First-principles data

Crystal; Symmetry; Case; Method; V/N [Å3/atom]; experimental value
Mg2Pb3S4Se; Imm2; -; LDA; 23; -
Sn₂Si₆C₇Ge; P3m1, no. 156; biaxial ε_∥ = +1.6%, (0001) plane; LDA; 13; -
TaN; P6₃/mmc, no. 194; biaxial ε_∥ = -4.5%, (0001) plane; r2SCAN; 10; unstrained TaN (P63/mmc): volume = 9.89 Å³/atom (diffraction)
SbGaAs₂; R3m, no. 160; -; PBEsol; 29; -
zinc-blende InSb; F-43m; at 8 GPa; r2SCAN; 31; InSb (F-43m) at ambient pressure: volume = 33.98 Å³/atom (diffraction)
TiMo₂PtS₈; P3m1, no. 156; biaxial ε_∥ = -2%, (0001) plane; PBE+D3(BJ); 17; -
ordered InSe₀.₇₅S₀.₂₅; P3m1, no. 156; ordered P3m1 structure with 17% unlike-atom pairs; PBE+D3(BJ); 28; -
ordered Cd₀.₈₇₅Hg₀.₁₂₅Se₀.₇₅Te₀.₂₅; Amm2, no. 38; -; Stillinger-Weber (force field); 29; -